Task: estimate the r2SCAN result for Sc6As5S (C2/m).
Answer: V/N 20.1 Å³/atom

Task: estimate the r2SCAN result for Ho3S4 (Cmmm).
Answer: V/N 23.4 Å³/atom

Q: What does r2SCAN give for CaTi4Rh5 (P4/mmm)?
A: The V/N is 15.9 Å³/atom.

Task: estimate the HSE06 result for VMo2O6 (P42/mnm).
Answer: V/N 10.7 Å³/atom

Task: estimate the r²SCAN+U result for BaMnGaF7 (C2/c).
Answer: V/N 13.3 Å³/atom
In the lab, it shows a volume of 13.45 Å³/atom (293 K, diffraction).

Task: estimate the r2SCAN result for TiCu3Al2 (P6_3/mmc).
Answer: V/N 13.5 Å³/atom

Task: estimate the HSE06+D3 result for RbLiTe (P4/nmm).
Answer: V/N 29.5 Å³/atom

Task: estimate the r2SCAN result for NbCr2 (P63/mmc).
Answer: V/N 13.8 Å³/atom
Experimentally, NbCr2 (Fd-3m) has a volume of 14.13 Å³/atom (diffraction).